Calculated properties

HSE06 gives Ba₂ZnIn (space group I4/mmm) a V/N of 37.3 Å3/atom.
HSE06 gives Mg₄Te₃S (space group Amm2) a V/N of 31.8 Å3/atom.
In the lab, Cr2As (P4/nmm) shows a volume of 13.64 Å³/atom (diffraction). r2SCAN gives Cr₂As (space group P4/nmm) (remark: doubtful) a V/N of 15.0 Å3/atom.
SevenNet-0 (machine-learned potential) gives MoCrMnAl (space group F-43m) a V/N of 13.3 Å3/atom.
LDA gives Np₂Pd₂In (space group P4/mbm) (remark: not the ground state) a V/N of 20.6 Å3/atom.
HSE06 predicts that Y₂NiF₈ (space group C2/m) has a V/N of 13.1 Å3/atom.
MACE-MPA-0 (machine-learned potential) gives LaPt₄In (space group F-43m) a V/N of 19.4 Å3/atom.
PBEsol gives Sc₂O (space group I4₁/amd) a V/N of 15.1 Å3/atom.
PET-MAD-S 1.6 (machine-learned potential) predicts that Sn₃PbF₁₂ (space group P4/mmm) has a V/N of 21.8 Å3/atom.
PET-MAD-S 1.6 (machine-learned potential) predicts that SrCaTi₂F₁₂ (space group R-3m) has a V/N of 12.4 Å3/atom.
r2SCAN gives HfAgCuIn (space group F-43m) a V/N of 17.6 Å3/atom.
MACE-MPA-0 (machine-learned potential) gives YAgSeTe (space group C2/m) a V/N of 27.8 Å3/atom.
r2SCAN predicts that Ti₄VN₄ (space group I4/m) has a V/N of 10.2 Å3/atom.
PBEsol predicts that Mg₃SiTe (space group Pm-3m) has a V/N of 25.0 Å3/atom.
PBEsol predicts that PdTl₂Br₅Cl (space group I4mm) has a V/N of 28.0 Å3/atom.
HSE06 predicts that Ba₂Ag₂SeTeF₂ (space group P4mm) has a V/N of 23.9 Å3/atom.
PET-OMat-S (machine-learned potential) gives RuNi₃Al₄ (space group P4/mmm) a V/N of 12.5 Å3/atom.
BEEF-vdW gives LaRh4Hg (space group F-43m) a V/N of 18.6 Å3/atom.
r2SCAN+D3(BJ) gives YGaI (space group P-3m1) a V/N of 28.6 Å3/atom.
PET-OMat-S (machine-learned potential) gives FeCoPt₆Cu₈ (space group P-1) a V/N of 13.4 Å3/atom.
Experiment gives FeP (Pna21) a volume of 11.65 Å³/atom (diffraction). PBEsol gives iron(III) phosphide (FeP) (space group C2/m) a V/N of 11.1 Å3/atom.
r2SCAN predicts that Ag2CdO4 (space group I41/a) has a V/N of 12.4 Å3/atom.
r2SCAN predicts that Ag4Zn5Al (space group P4/mmm) has a V/N of 15.6 Å3/atom.
In the lab, Lu2Cu2O5 (Pna21) shows a volume of 12.50 Å³/atom (diffraction). r2SCAN gives Lu₂Cu₂O₅ (space group C2/m) a V/N of 11.7 Å3/atom.